rev-vdW-DF2 run on Ge8SSe7 in Pm finished: lattice parameter a = 4.392 Å, lattice parameter b = 7.728 Å, lattice constant c = 10.98 Å, β (conventional cell) = 90.19 degrees
r²SCAN run on AlNbTiC in P3̄m1, no. 164, Ta dopant on a Nb site (TaNb), site fraction 1/8 finished: DOS within ~0.4 eV of EF = 0.320 states/eV per atom
GGA-PBEsol run on alpha-Sn in Fd3̄m, no. 227, neutral vacancy (VSn), periodic cell with 32 atoms finished: DOS within ~0.4 eV of EF = 0.338 states/eV per atom
GGA-PBEsol run on MnP, (100) film, about 10 Å thick, with B for the outermost P finished: nearest-neighbor distance averaged over all atoms = 2.170 Å, height difference Δz between the highest and lowest atoms = 8.328 Å, first-neighbor distance from a substitutional site to the film's host atoms = 2.053 Å
TPSS run on Y₆GaBCPb in P4mm, no. 99 (remark: doubtful: it includes the strain energy of another functional's geometry) finished: energy relative to the composition-weighted average of Y₆GaB₂Pb and Y₆GaC₂Pb in their P4/mmm forms = -3.962 meV per atom
GGA-PBEsol run on GeSi5N8 in Pm, B substituting for Si (site 1 of 5), 1 in 10 (remark: doubtful) finished: net μ_spin per cell = 0.421 Bohr magnetons, maximum site-projected spin moment = 0.061 Bohr magnetons
GGA-PBEsol run on RuW in Amm2, no. 38 finished: calculated Eg = 0.00 eV; vs measured: RuW (phase not stated): band gap = 0 eV (a metal, no gap)
GGA-PBEsol run on CrB-type CaSi(100), thickness t = 9.0 Å finished: surface energy σ = 1.11 J/m^2
PBE+D3 run on Sn₄S₇Se in Pm, no. 6, neutral S vacancy defect (VS) (site 6 of 7), 24-site supercell, all Δμ = 0 relative to the elemental phases finished: formation energy = 1.57 eV
GGA-PBEsol run on wurtzite AlSb in P63mc, (10-10) surface, 7.5 Å film finished: E_vac − E_CBM = 3.91 eV; vs measured: AlSb (zincblende, F-43m): electron affinity = 3.65 eV
r²SCAN run on stannite Cu2CdSnSe4 in I-42m, neutral Sn vacancy, 32-atom cell, from the pure elements (remark: doubtful: it includes the strain energy of another functional's geometry) finished: formation energy = 2.92 eV
GGA-PBEsol run on ZnCdTe₂ in P3m1, no. 156, Li dopant on a Zn site (LiZn), site fraction 1/9 finished: calculated largest gap near EF = 0.640 eV, calculated electronic gap between occupied and empty levels = 0.000 eV
PBE0@PBE run on Bi₅SbTe₉ in Cm, no. 8, isolated sheet, 1 layer thick finished: calculated Eg = 2.02 eV
GGA-PBEsol run on KCoMnAs2 in I-4m2, (100) surface, 3.8 Å film finished: surface energy σ = 1.02 J/m^2
GGA-PBEsol run on Ti₂BaAs₂O in P4/mmm, no. 123, Cl dopant on an O site (ClO), site fraction 1/4 finished: DOS within ~0.4 eV of EF = 0.647 states/eV per atom
GGA-PBE run on WO₃ in Im3̄, no. 204, Nb dopant on a W site (NbW), dopant: Nb, 12.5% finished: calculated largest gap near EF = 0.520 eV, calculated electronic gap between occupied and empty levels = 0.000 eV; vs measured: undoped WO3 (P21/c): band gap = 2.7 eV
PBE+D3(BJ) run on AlLaO₃(100) in I4/mcm, no. 140, thickness t = 8.1 Å finished: E_vac − E_CBM = 2.40 eV
GGA-PBE run on Cu2CdTiS4 in I-42m, (100) surface, 8.2 Å film finished: E_vac − E_CBM = 5.51 eV
PET-OMAD-S (machine-learned potential) run on AuCu3-type In₃Y finished: mean atomic volume = 23.8 Å³ per atom; vs measured: volume = 24.33 Å³/atom (diffraction)
LDA run on rutile SnO2 in P42/mnm, (001) surface, 6.4 Å film (remark: doubtful: it includes the strain energy of another functional's geometry) finished: surface energy σ = 2.06 J/m^2
r²SCAN run on γ-Nb4N3 in I4/mmm, O substituting for N (site 1 of 2), 16.7% O finished: DOS within ~0.4 eV of EF = 0.343 states/eV per atom
LDA run on ThCr2Si2-type Ru₂BaAs₂ (remark: doubtful: it includes the strain energy of another functional's geometry) finished: heat of formation = -0.70 eV atom⁻¹
r²SCAN run on Ga7AlAs8 in Pm, neutral As vacancy (site 5 of 6), 32-atom cell, from the pure elements finished: formation energy = 3.72 eV
GGA-PBEsol run on Fe₂O₃(101̄1) in R3̄c, no. 167, thickness t = 7.8 Å (remark: doubtful) finished: maximum site-projected spin moment = 2.255 Bohr magnetons
r²SCAN run on InSc₃N₄(100) in I4/mmm, no. 139, thickness t = 9.0 Å finished: valence band maximum below the vacuum level = 4.10 eV
GGA-PBEsol run on PtPdCs₄C₄ in P3̄m1, no. 164, Ba dopant on a Cs site (BaCs) (15-fold site), dopant: Ba, 25% (remark: doubtful) finished: net μ_spin per cell = 0.206 Bohr magnetons, maximum site-projected spin moment = 0.011 Bohr magnetons
LDA run on MoSeTe in Pm (remark: doubtful: it includes the strain energy of another functional's geometry) finished: heat of formation = -0.46 eV atom⁻¹
GGA-PBEsol run on WTaSi₄ in C2/m, no. 12, neutral Si vacancy defect (VSi) (next to 5 Si, 3 Ta and 2 W), periodic cell with 36 atoms finished: DOS within ~0.4 eV of EF = 0.321 states/eV per atom
GGA-PBE run on L12 MnNi3 in Pm-3m, (111) surface, 6.2 Å film finished: WF = 4.76 eV
GGA-PBEsol run on Ge₃Si₃N₈ in P6̄, no. 174, O dopant on a N site (ON) (next to 3 Ge), dopant: O, 6.25% finished: calculated largest gap near EF = 2.637 eV, calculated electronic gap between occupied and empty levels = 0.000 eV
GGA-PBE run on Au(311) in Fm3̄m, no. 225, thickness t = 6.2 Å finished: DOS within ~0.2 eV of EF = 0.315 states/eV per atom
HSEsol run on YNaF₄(112̄0) in R3̄m, no. 166, thickness t = 3.8 Å finished: valence band maximum below the vacuum level = 9.64 eV